{"formula": "V2Ga5", "sg": "P4/mbm", "xc": "r2SCAN meta-GGA", "average volume per atom [Å³/atom]": 15.4, "experimental value": "volume 15.47 Å³/atom (diffraction)"}
{"formula": "Pt2Cu5Be5", "sg": "P4/nmm", "xc": "r2SCAN meta-GGA", "average volume per atom [Å³/atom]": 10.5}
{"formula": "Ir2Si3Te3", "sg": "No. 148", "xc": "r2SCAN meta-GGA", "average volume per atom [Å³/atom]": 21.7}
{"formula": "rhombohedral perovskite CuLaO3", "xc": "r2SCAN+U", "average volume per atom [Å³/atom]": 11.5, "experimental value": "volume 11.54 Å³/atom (diffraction)"}
{"formula": "LuB2C2", "sg": "No. 127", "xc": "r2SCAN meta-GGA", "average volume per atom [Å³/atom]": 9.7, "experimental value": "volume 9.76 Å³/atom (diffraction)"}
{"formula": "Ni3Mg2O8", "sg": "No. 166", "xc": "r2SCAN+U", "average volume per atom [Å³/atom]": 10.3}
{"formula": "AlCuGe2N4", "sg": "No. 7", "xc": "r2SCAN+rVV10", "average volume per atom [Å³/atom]": 10.9}
{"formula": "DyFeB4", "sg": "P4/mmm", "xc": "r2SCAN meta-GGA", "average volume per atom [Å³/atom]": 10.1}
{"formula": "TiLi2S3", "sg": "No. 15", "xc": "r2SCAN meta-GGA", "average volume per atom [Å³/atom]": 16.4}
{"formula": "AlCo2Ge2", "sg": "No. 164", "xc": "r2SCAN+rVV10", "average volume per atom [Å³/atom]": 13.0}
{"formula": "Hf6Al6Ga6ScLa6Ca6SbO48", "sg": "No. 148", "xc": "r2SCAN meta-GGA", "average volume per atom [Å³/atom]": 12.9}
{"formula": "Mo2O11P2", "sg": "No. 9", "xc": "r2SCAN+U", "average volume per atom [Å³/atom]": 13.6, "experimental value": "Mo2O11P2 (Pnma): volume 13.79 Å³/atom (diffraction)"}